First-principles data

With r²SCAN+rVV10, we obtain for cubic LaTh$_3$ (Pm$\bar{3}$m, cubic) a volume of 31.9 A^3/atom.

With DFT (r2SCAN), we obtain for tetragonal LaCoGe (P4/nmm, tetragonal) a volume of 20.9 A^3/atom. In the lab, it shows a volume of 20.60 Å³/atom (diffraction).